First-principles data

zinc blende silver iodide, -3% biaxial strain in the (001) plane
functional: PBE
remark: doubtful
εs: 7.4
measured: unstrained AgI (zinc blende, F-43m): static permittivity 7

ZrPtGe (F-43m, cubic), at 6 GPa
functional: PBEsol
εs: 20.0

Mg2LaTe3F (P-6m2), +2.4% biaxial strain in the (0001) plane
functional: PBEsol
remark: doubtful
εs: 21.7

ScCu2AlO4 (P2/m, monoclinic)
functional: PBE
εs: 12.5

hafnium germanate (HfGeO4) (Cmmm, orthorhombic)
functional: PBE
εs: 22.0

ZrSn2N4 (R3m, rhombohedral)
functional: PBEsol
remark: doubtful
εs: 24.2

MgAl2O4 (R3m), -1.5% biaxial strain in the (0001) plane
functional: PBE
εs: 8.6
measured: unstrained MgAl2O4 (Fd-3m): static permittivity 8.75 (microwave dielectric measurement)

CdZnS2 (P3m1), +1% biaxial strain in the (0001) plane
functional: PBEsol
εs: 9.6

ZnO (P42/mnm)
functional: PBEsol
remark: doubtful
εs: 10.1
measured: ZnO (P63mc): static permittivity 8.84 (300 K, for longitudinal acoustic mode)

ordered KBr0.75Cl0.25 (Im-3m, cubic)
functional: PBEsol
εs: 10.6

GaAl3N4 (P3m1)
functional: PBEsol
εs: 9.0

anatase hafnium oxide
functional: PBEsol
εs: 12.8
measured: HfO2 (phase not stated): static permittivity 25 (298 K)